DFT results

Crystal, Symmetry, Case, Functional, Result, observed
Ni, Fm-3m, "+1.6% uniaxial strain along [001], other dimensions held", MACE-MPA-0 (machine-learned potential), "energy relative to the unstrained cell 2.456 meV/atom; uniaxial stress, positive in tension 4.437 GPa", -
Zn₂SSe, "R3m, no. 160", "+1.6% uniaxial deformation along [0001], cell otherwise fixed", PBEsol, theoretical smallest direct gap 1.313 eV, -
MgZn₂O₃, "Imm2, no. 44", sheared by +5.4% between the [001] and [100] axes, PBE, theoretical smallest direct gap 1.359 eV, "MgZn2O3 (alloy, P63mc): band gap 3.99 eV (film, optical transmission)"
HgTe, F-43m, -, rSCAN, energy of formation -0.20 eV/atom, formation enthalpy -7.6 kcal/mol (298 K)
CdInAlO₄, "R3m, no. 160", -, PBEsol, mean electron mass 0.22 m_e, -
NaMnF₃, "Pm-3m, no. 221", -, PBEsol, largest spin moment on one atom 4.046 μB; highest zone-centre vibration of the computed cell 520.4 cm⁻¹, -
ScPdSb, F-43m, on the lattice of ScNiSb, PBE, hole mass (harmonic mean over directions) 0.332 m_e; shear modulus (Hill average) 60.87 GPa; Young's modulus (Hill average) 163.6 GPa; elastic constant C11 240.4 GPa; elastic constant C12 141.6 GPa, -
Mg₂HfGeO₆, "R3, no. 146", -, PBE, lattice constant a 5.196 Å; lattice constant c 14.01 Å; density 6.020 g/cm³; mean distance to the nearest neighbour 1.981 Å; shortest distance from Hf to its first shell of neighbours 2.040 Å; longest distance from Hf to its first shell of neighbours 2.177 Å, -
Al₂B₄N₃As₃, "P3m1, no. 156", -, rev-vdW-DF2, density 4.503 g/cm³; mean distance to the nearest neighbour 1.921 Å; lattice constant a 2.944 Å; lattice constant c 17.89 Å; mean distance from the As site to its first shell of neighbours 2.746 Å, -
KCoSn3O8, Cm, -, PBE+U, volume 13.2 Å³/atom, -
ZrSn3S8, P-3m1, on the lattice of ZrSn3Se8, rVV10, bulk modulus 13 GPa, -
Sc₃YB₂N₆, "Cm, no. 8", -, PBEsol, shortest distance from B to its first shell of neighbours 1.326 Å; longest distance from B to its first shell of neighbours 1.355 Å, -
AgCuSn₂, "Pmm2, no. 25", cell parameters taken from AgCuAl₂, PBEsol, "density of states within about 0.2 eV of the Fermi level 0.329 states/eV per atom; mean Fermi velocity 10.53 10⁵ m/s; resistivity times mean free path, ρλ (mean over directions) 6.750 10⁻¹⁶ Ω m²", -
CuInO₂, "P4/mmm, no. 123", at 12 GPa, RPBE, density of states within about 0.2 eV of the Fermi level 0.266 states/eV per atom; mean Fermi velocity 6.186 10⁵ m/s, -
PTaC₂, "P3m1, no. 156", -, PBE, density of states within about 0.2 eV of the Fermi level 0.259 states/eV per atom, -
CaC2-type LaC₂, -, uniaxially strained by +1.6% along [001], PBEsol, lattice constant a 3.882 Å; lattice constant c 6.633 Å; density 5.413 g/cm³; mean distance to the nearest neighbour 1.755 Å; shortest distance from C to its first shell of neighbours 1.298 Å; longest distance from C to its first shell of neighbours 1.298 Å, "unstrained LaC2 (CaC2 type, I4/mmm): a = 3.934, c = 6.572 Å (297 K, neutron diffraction), density 5290 kg/m³, or 5.29 g/cm³"